| Crystal | Space group | Functional | Theoretical Eg [eV] | expt. |
|---|---|---|---|---|
| Be5CaP4 | #160 | HSE06 | 0.46 | - |
| ordered Na2CdSn0.5Si0.5S4 | #1 | HSE06 | 3.36 | - |
| W2Mn2O9 | #59 | r2SCAN | 0.60 | - |
| BiKSe2 | #194 | r2SCAN+rVV10 | 1.36 | BiKSe2 (R-3m): band gap = 1.09 eV (powder, diffuse reflectance) |